First-principles data

[DFT (PBEsol)] Hf2SrBaO6 in P4/mmm, +1% strain applied along the [110] axis: mean atomic volume = 14.1 Å^3/atom
[r2SCAN meta-GGA] Al4AsSb3 in Cmmm: density of electronic states g(E) within roughly 0.2 eV on either side of the Fermi level = 0.426 states/eV per atom
[PBE+D3(BJ)] CuSe in P4/nmm, +2.4% biaxial (001) strain at constant perpendicular cell length: density of electronic states g(E) within roughly 0.2 eV on either side of the Fermi level = 0.731 states/eV per atom, strain-induced change in total energy = 6.519 meV atom⁻¹, mean in-plane stress (negative in compression) = 2.454 GPa
[DFT (PBE)] Pb4Sr3Ba in Cm, (001) plane strained biaxially by +0.5%: mean atomic volume = 39.0 Å^3/atom
[HSE06@PBE] SnGeO4 in Cmmm, +5.4% shear, axes [001] and [010]: theoretical electronic band gap = 2.75 eV
[PET-OMAD-S (machine-learned potential)] Sc2YN3 in P-3m1: bulk modulus B0 = 187 GPa
[PET-OMat-S (machine-learned potential)] Zn3S2Se in P3m1, -1% biaxial strain in the (0001) plane: mean atomic volume = 21.0 Å^3/atom
[r2SCAN meta-GGA] Ti2Ta2Si3Ge in Pm: density of electronic states g(E) within roughly 0.2 eV on either side of the Fermi level = 0.393 states/eV per atom
[rigid-ion Morse (force field)] Sn2ZrBa3O9 in P4/mmm: mean atomic volume = 14.3 Å^3/atom
[DFT (PBEsol)] AlSc2YN4 in C2, (100) plane strained biaxially by +0.75%: mean atomic volume = 11.5 Å^3/atom
[rVV10] SnVS4 in P3m1: largest local spin magnetic moment μ_spin = 1.086 Bohr magnetons
[r2SCAN meta-GGA] Sn4InCuAu2 in P2/m, +2.25% strain applied along the [100] axis: unit-cell edge length a = 5.631 Å, b = 4.307 Å, length of lattice vector c = 7.900 Å, D_calc = 9.157 g cm⁻³, mean NN distance = 2.766 Å, shortest In–X distance (X in the first shell) = 2.815 Å
[PET-OMat-S (machine-learned potential)] CoPd3GeSi3 in Pm (remark: without LO-TO splitting): highest-frequency Γ mode without LO–TO splitting = 387 1/cm
[DFT (PBE)] Zn4SSeTe2 in P3m1: bulk modulus B0 = 50 GPa
[HSE03] TaPb2ScO6 in Pmm2, (001) plane strained biaxially by +2%: theoretical electronic band gap = 3.47 eV
[DFT (PBEsol)] CdTe, +0.5% strain applied along the [111] axis: strain-induced change in total energy = 0.117 meV atom⁻¹, uniaxial stress (+ tensile, − compressive) = 0.256 GPa
[PET-OMat-S (machine-learned potential)] Ba4BiSb in I4mm: mean atomic volume = 45.4 Å^3/atom
[r2SCAN+rVV10] CuO in Cmce: mean atomic volume = 10.0 Å^3/atom; vs expt.: CuO (C2/c): volume 9.85 Å³/atom (diffraction)
[DFT (PBEsol)] ZrHf3O8 in P-42m: formation energy = -3.52 eV atom⁻¹
[SevenNet-0 (machine-learned potential)] ZnCuO2 in P3m1: formation energy = -0.95 eV atom⁻¹
[DFT (PBE)] BiScO3 in P63/mmc: D_calc = 6.426 g cm⁻³, mean NN distance = 2.250 Å, unit-cell edge length a = 3.719 Å, length of lattice vector c = 13.02 Å, ⟨dNN⟩ (Bi site, 5-fold coordination) = 2.241 Å
[DFT (PBE)] LiSbSe2, two-dimensional crystal, +2% in-plane biaxial strain: lowest zone-centre optic mode frequency (negative when imaginary) = -88.70 1/cm
[PBEsol+U] WTiO5 in Amm2, +2.4% biaxial (010) strain at constant perpendicular cell length (remark: doubtful): density of electronic states g(E) within roughly 0.2 eV on either side of the Fermi level = 0.086 states/eV per atom
[MACE-MPA-0 (machine-learned potential)] MnCoB2 in P21/m: formation energy = -0.43 eV atom⁻¹
[DFT (PBEsol)] SnHfS4 in P21/m: theoretical lowest direct bandgap = 0.551 eV
[PET-OMat-S (machine-learned potential)] AlGaNi2 in Fm-3m: mean atomic volume = 12.1 Å^3/atom
[PBE+U] MnCoNa2O4 in P2/c: formation energy = -1.78 eV atom⁻¹
[DFT (PBEsol)] ScMgKN2 in P-4m2, +0.8% strain applied along the [001] axis (remark: without LO-TO splitting): highest-frequency Γ mode without LO–TO splitting = 504 1/cm
[HSE06 hybrid DFT] CrIn2F4 in I4/mmm: magnetic moment per atom = 0.54 Bohr magnetons per atom
[SCAN] Mo2CB in R-3m: density of electronic states g(E) within roughly 0.2 eV on either side of the Fermi level = 0.371 states/eV per atom, average vF = 4.149 10⁵ m/s
[DFT (PBEsol)] Zn4SeTe3 in Pmm2 (remark: without LO-TO splitting): highest-frequency Γ mode without LO–TO splitting = 207 1/cm
[DFT (PBEsol)] BaZrAl8 in C2/m, +3.6% uniaxial strain along [010] (remark: doubtful): strain-induced change in total energy = 4.606 meV atom⁻¹